{"compound": "Sn3TaSe8", "space_group": "P-3m1", "method": "TM", "electronic density of states near the Fermi level (within about 0.4 eV) [states/eV per atom]": 0.220}
{"compound": "Zr2SOH2Br2", "space_group": "Pm", "system": "[100]–[010] shear strain: +1.2%", "method": "rev-vdW-DF2", "photon energy at which the absorption coefficient reaches 10 μm⁻¹ [eV]": 2.631, "spectral reflectance at 589 nm [%]": 25.35, "589 nm refractive index": 3.028, "extinction coefficient κ (λ = 589 nm)": 0.000, "193 nm refractive index": 1.766, "extinction coefficient κ (λ = 193 nm)": 1.929}
{"compound": "FeBa2O5", "space_group": "I4mm", "system": "moments aligned ↑↑↓", "method": "PBEsol", "⟨dNN⟩ [Å]": 1.981}
{"compound": "face-centered cubic elemental ruthenium", "method": "EAM (force field)", "bulk modulus B [GPa]": 326, "observed": "Ru (phase not stated): bulk modulus 314.7 GPa (single crystal, 73 K, Reuss value from single-crystal elastic constants)"}
{"compound": "CoCu3", "space_group": "Pmmn", "method": "PBEsol", "remark": "not the ground state", "heat of formation [eV per atom]": 0.20}
{"compound": "C18H12N4", "space_group": "P-1", "method": "r²SCAN+D3(BJ)-ATM", "atomic volume [Å3/atom]": 10.6, "observed": "volume 11.19 Å³/atom (295 K, diffraction)"}
{"compound": "A15 SnV3", "system": "uniaxial strain ε = -3.6% along [111]", "method": "PBEsol", "electronic density of states near the Fermi level (within about 0.2 eV) [states/eV per atom]": 1.385, "energy relative to the unstrained structure [meV atom⁻¹]": 1.484, "σ (uniaxial, tension positive) [GPa]": -2.274}
{"compound": "SnNiPt3Co3", "space_group": "Amm2", "method": "r²SCAN", "net magnetic moment μ [μ_B/atom]": 0.85}
{"compound": "PtCoO4", "space_group": "I41md", "system": "(001)-layered antiferromagnetic order", "method": "r²SCAN", "a [Å]": 6.241, "lattice parameter c [Å]": 6.015, "density [g/cc]": 9.016, "⟨dNN⟩ [Å]": 1.889}
{"compound": "CuNiCo", "space_group": "P3m1", "method": "PBEsol+DMFT", "long-time d-shell moment in the paramagnet (maximum over sites) [Bohr magnetons]": 0.923, "largest equal-time local magnetic moment of any d shell [Bohr magnetons]": 1.631, "effective mass enhancement": 2.321}
{"compound": "fluorite ceric oxide", "method": "PBEsol", "theoretical Eg [eV]": 1.96, "observed": "band gap 3.19 eV"}
{"compound": "Ni2Mn3Cr", "space_group": "Amm2", "system": "ε_biax = +1.6% in the (001) plane", "method": "PBEsol", "atomic volume [Å3/atom]": 10.6}
{"compound": "Mg2TlAl2", "space_group": "P2/m", "method": "PET-MAD-S 1.6 (machine-learned potential)", "heat of formation [eV per atom]": 0.05}
{"compound": "C6H10S2", "space_group": "P21/c", "system": "ε_biax = -1.5% in the (001) plane", "method": "HSE06+D3", "longest C–X distance (X = first-shell neighbor) [Å]": 1.095}
{"compound": "PuB2C", "space_group": "R-3m", "system": "+3% biaxial strain in the (10-10) plane", "method": "PBEsol", "electronic density of states near the Fermi level (within about 0.4 eV) [states/eV per atom]": 1.374, "spin polarisation of the electronic states near the Fermi level [%]": 81.17, "maximum spin magnetic moment on a single atom [Bohr magnetons]": 4.372, "energy relative to the unstrained structure [meV atom⁻¹]": 22.02, "average in-plane stress (tensile positive) [GPa]": 10.15}
{"compound": "ZnLiPd2Pt4Mg8", "space_group": "P2/m", "method": "r²SCAN", "electronic density of states near the Fermi level (within about 0.4 eV) [states/eV per atom]": 0.313}